First-principles data

InGaS2 (P-6m2) (at 0.5 GPa) was studied in HSE06, where its calculated E_gap equals 1.9 eV.

Within GGA-PBEsol, Co1 Cu1 Ta1 (Imma, orthorhombic) is found to have a calculated E_gap of 0.0 eV.

YAlO3 (R32) was studied in HSE06@PBE, where its calculated E_gap equals 6.0 eV.

Experimentally, unstrained PdTe2 (P-3m1) has a band gap of 0 eV (a metal, no gap). 1T-PdTe2 (under biaxial strain of +2.4% in the (0001) plane) was studied in GGA-PBE, where its calculated E_gap equals 0.0 eV.

Within PBEsol+D3, Ca1 O4 S1 (F-43m, cubic) is found to have a calculated E_gap of 5.2 eV.

When LiNbO3 (ferroelectric, R3c) is measured, the optical gap is 3.78 eV (direct, optical absorption). LiNbO3 (P21/c) was studied in vdW-DF, where its calculated E_gap equals 3.4 eV.

Within LDA, Fe2 Mn1 Pd3 (P4/mmm, tetragonal) (applied [001]–[100] shear of +3%) is found to have a calculated E_gap of 0.0 eV.

ordered ZnS0.75Se0.25 (P3m1, trigonal) (-1% strain applied along the [11-20] axis) was studied in HSE06@PBE, where its calculated E_gap equals 2.7 eV.

As measured, Ge1 Se1 (orthorhombic, Pnma) has a band gap of 1.1 eV (indirect). Ge1 Se1 (P63mc, hexagonal) was studied in LDA, where its calculated E_gap equals 0.4 eV.

Within HSE06@PBE, Li2NbAsO6 (R3) is found to have a calculated E_gap of 4.6 eV.

Measurements on Ba0.5Sr0.5TiO3 (alloy, Pm-3m) find an optical gap of 3.2 eV (film, spin-coated at 8000 rpm on Si(100), annealed 850 C, reflectance Tauc plot). Within GGA-PBE, BaSrTi2O6 (Amm2) is found to have a calculated E_gap of 2.0 eV.

In experiments on unstrained Ga1 N1 (P63mc), the band gap is 3.34 eV. Within GW (G0W0 from PBE), Ga1 N1 (biaxially strained by +1.5% in the (0001) plane, cell otherwise fixed) is found to have a calculated E_gap of 2.8 eV.